DFT results

## barium aluminum silicide Ba3Al2Si2 (#71)
PBE results
crystal density: 3.93 g cm⁻³
crystal binding energy relative to isolated atoms: 3.47 eV/atom
DOS at the Fermi level: 0.49 per eV per atom

## nickel zirconium sulfide NiZr2S4 (#164)
r²SCAN results
crystal density: 4.53 g cm⁻³
E_hull (compound itself excluded from the hull): 7 meV/atom
crystal binding energy relative to isolated atoms: 5.54 eV/atom
DOS at the Fermi level: 0.02 per eV per atom

## CaRuP (P4/nmm)
r2SCAN+rVV10 results
E_f: -0.92 eV/atom

## monoclinic NbTe2 (#12)
r2SCAN+D4 results
cell volume per atom: 26.9 Å³ per atom
experiment: volume 26.20 Å³/atom (diffraction)

## GdCu5 (P6/mmm), interstitial H
r²SCAN results
binding energy of an extra hydrogen atom to the host lattice: 0.13 eV
ΔV_rel(H_i): 1.9 Å³
H-induced change in net cell magnetic moment (one atom added): -0.01 Bohr magnetons

## TiNF (R-3m)
r2SCAN+D4 results
E_hull (compound itself excluded from the hull): 200 meV/atom

## lithium bismuth magnesium chloride LiBiMgCl6 (#149), (0001) face, against: GaAs
HSE06, with the vacuum from r2SCAN+rVV10 results
ionization energy I from DFT-HSE06: 8.26 eV
HSE06 electron affinity: 3.67 eV

## lanthanum zirconium germanide LaZrGe (#139)
r²SCAN results
cell volume per atom: 26.0 Å³ per atom

## Rh on 2-plane AlP on GaP(110)
PBEsol results
log10 of the gap-state density at midgap: 13.54 per eV and cm²
work of separation: 2.20 J m⁻²

## tantalum beryllium boride Ta3BeB5 (#155)
r²SCAN results
E_f: -0.72 eV/atom

## potassium yttrium sulfide KYS2 (#166)
r²SCAN results
calculated E_g: 2.74 eV
experiment: KYS2 (R-3m): band gap 4.01 eV (doped, band edge in photoluminescence excitation)

## RhF3 (R-3c), (01-12) surface
r2SCAN+rVV10 results
E_surf: 1.23 J m⁻²

## h-ZrRuP
r²SCAN results
cell volume per atom: 15.2 Å³ per atom

## thorium telluride ThTe (#221), (211) face
PBE results
WF: 2.99 eV

## Th-Rh compound Th3Rh (#63), (010) face
r²SCAN results
E_surf: 0.97 J m⁻²

## Cs2Sn2O3 (I213)
r2SCAN+rVV10 results
crystal density: 5.18 g cm⁻³
E_hull (compound itself excluded from the hull): -47 meV/atom
crystal binding energy relative to isolated atoms: 4.06 eV/atom
experiment: Cs2Sn2O3 (orthorhombic, Pnma): density 4.84 g/cm³